Simulation summary

ZnInAsTe [R3m] / LDA (remark: doubtful: the gap is so narrow that the bands may be inverted) / electron effective mass: 0.03 m_0
NaCl-type YSe / LAK / DOS within ~0.2 eV of E_F: 0.513 states/eV per atom / ⟨v_F⟩: 8.273 10⁵ m/s
ScSF [P4/nmm] / MS-B86bl / average volume per atom: 14.1 Å³/atom
ZnRhSi2 [P4/nmm] / PET-OMAD-S (machine-learned potential) / G_H: 22.01 GPa / VRH Young's modulus: 62.73 GPa / C11: 143.6 GPa / C12: 142.0 GPa / C13: 102.6 GPa / C33: 306.2 GPa
Ce6IrO12 [R-3] / PBEsol / net magnetic moment μ: 0.16 μ_B/atom
C5H14ClN3 [P21/c], at 4 GPa / HSE06+D3 / calculated electronic band gap: 5.81 eV
TaCo6Cu [P4/mmm] / PBEsol / net magnetic moment μ: 0.91 μ_B/atom
Hf2MnNi3 [R-3m], up-up-down-down spin configuration / SCAN+rVV10 / DOS within ~0.4 eV of E_F: 0.752 states/eV per atom / largest atomic spin magnetic moment: 3.036 μ_B
Ir3Zn4 [R-3m] / r²SCAN / bulk modulus B_0: 181 GPa
Ir2CoPdSi2 [P3m1] / optB88-vdW / net magnetic moment μ: 0.13 μ_B/atom
SrCu2O2 [I41/amd] / HSE06 / unit-cell parameter a: 5.502 Å / c-axis lattice parameter: 9.833 Å / D_calc: 5.505 g/cm3 / average nearest-neighbor distance: 1.968 Å / shortest bond length from Sr to its first coordination sphere: 2.456 Å / maximum distance from Sr to its first-shell neighbors: 2.751 Å; vs observed: a = 5.48 Å (single crystal, X-ray diffraction), density = 5.51 g/cm³ (single crystal, direct density measurement)
Nb6NiBi2 [P-62m] / PET-OMat-S (machine-learned potential) / average volume per atom: 19.7 Å³/atom
HfZr2Pt4Ge4 [Immm], fixed HfZr2Ni4Ge4 cell / BEEF-vdW / DOS within ~0.4 eV of E_F: 0.287 states/eV per atom
Ta2Cr2AlC3 [P63/mmc], +1% biaxial strain in the (0001) plane / PBEsol+DMFT / calculated electronic band gap: 0.00 eV
Ga3As2Sb [Immm] / SCAN+rVV10 / DOS within ~0.2 eV of E_F: 0.477 states/eV per atom
Ti2CoAu [P4/mmm] / HSE06 / net magnetic moment μ: 0.46 μ_B/atom
Mn2B [Fddd] / PBEsol / DOS within ~0.4 eV of E_F: 0.973 states/eV per atom
GdPtSi [I41md] / LDA+U+SOC / net magnetic moment μ: 2.39 μ_B/atom
YHfN2 [R-3m] / r²SCAN / E_f: -2.06 eV atom⁻¹
ZrAuCuIn [F-43m] / PBEsol (remark: doubtful) / ⟨v_F⟩: 6.214 10⁵ m/s
Bi2Te3 [C2] / r2SCAN+D3(BJ) / average volume per atom: 35.9 Å³/atom; vs observed: Bi2Te3 (R-3m): volume = 33.87 Å³/atom (diffraction)
YBiO3 [P-3m1] / r²SCAN / average volume per atom: 14.5 Å³/atom
La2AgAs2O [C2/m] / PBEsol (remark: doubtful: the gap is so narrow that the bands may be crossed or inverted) / calculated electronic band gap: 0.02 eV
K2BaSnI6 [R3], at a pressure of 1 GPa / PBEsol / average volume per atom: 44.1 Å³/atom
scheelite-type LuVO4, uniaxial strain ∥ [110]: +2% / r²SCAN / average volume per atom: 11.5 Å³/atom; vs observed: unstrained LuVO4 (I41/amd): volume = 12.80 Å³/atom (298 K, diffraction)
RhAgP2O8 [C2/m], +3% biaxial strain in the (001) plane / PBEsol+DMFT / largest lasting magnetic moment of any d shell in the paramagnetic regime: 0.053 μ_B / maximum equal-time d-shell moment: 1.075 μ_B
Mn23B2C4 [Imm2] / PBE / E_f: -0.13 eV atom⁻¹
anti-CdI2-type Ti2O [P-3m1], uniaxial strain ∥ [0001]: +0.5% / PBEsol+DMFT / largest lasting magnetic moment of any d shell in the paramagnetic regime: 0.079 μ_B / maximum equal-time d-shell moment: 1.576 μ_B / quasiparticle mass enhancement 1/Z: 1.223
TiBi2ScO6 [R3] / rev-vdW-DF2+U (remark: doubtful: a missing or small moment may come from starting with too little spin, or none) / DOS within ~0.2 eV of E_F: 0.205 states/eV per atom
CuSnBi [P-43m] / PBEsol / E_f: 0.08 eV atom⁻¹
laitakarite (Bi4Se3), uniaxial strain ∥ [11-20]: +2.4% / HSE06+D3(BJ) / calculated electronic band gap: 0.00 eV
Au6In5 [C2/m] / HSE06 / calculated electronic band gap: 0.00 eV